{"compound": "PbCdSnTe2Se", "space_group": "Cm", "method": "PET-OMat-S (machine-learned potential)", "enthalpy of formation [eV per atom]": -0.37}
{"compound": "GeSi3", "space_group": "Amm2", "system": "neutral Ge-on-Si antisite (next to 4 Si), under +0.75% of biaxial strain in the (11-20) plane, 32-atom cell, Si-rich", "method": "DFT (PBEsol)", "formation enthalpy [eV]": -0.11}
{"compound": "ScAlO3", "space_group": "R3c", "system": "Mg_Al defect, site fraction 1/8", "method": "DFT (PBEsol)", "a-axis length [angstrom]": 5.093, "lattice parameter c [angstrom]": 13.26, "mean distance between the dopant and its 6 nearest neighbours [angstrom]": 2.045, "lattice volume change on a per-atom basis [%]": 1.844}
{"compound": "Mn2CoNi", "space_group": "P4/mmm", "system": "(110) facet, 6.1 Å slab", "method": "DFT (PBEsol)", "mean nearest-neighbor separation [angstrom]": 2.395, "distance between the top and bottom atomic planes of the slab [angstrom]": 4.090, "smallest interatomic separation [angstrom]": 2.310}
{"compound": "4H-BaMnO3", "space_group": "P63/mmc", "method": "SevenNet-l3i5 (machine-learned potential)", "remark": "not the ground state", "cell volume per atom [Å3/atom]": 13.5, "experiment": "BaMnO3 (R-3m): volume 12.93 Å³/atom (diffraction)"}
{"compound": "MnCo2Si", "system": "(110) thin film, thickness ~8 Å, Fe replacing the outermost Co atoms", "method": "r2SCAN meta-GGA", "mean density of states in a window of roughly ±0.2 eV centred on EF [states/eV per atom]": 0.748, "spin polarization around the Fermi energy [%]": -22.74, "maximum local spin moment [μ_B]": 3.281}
{"compound": "rhombohedral Bi2Se3", "space_group": "R-3m", "system": "atomically thin sheet, 1 layer thick", "method": "PBE+D3", "E_vac − E_VBM [eV]": 5.94}
{"compound": "CuSe2", "space_group": "Pnnm", "system": "(010) facet, 6.1 Å slab", "method": "DFT (PBE)", "work function φ [eV]": 5.14}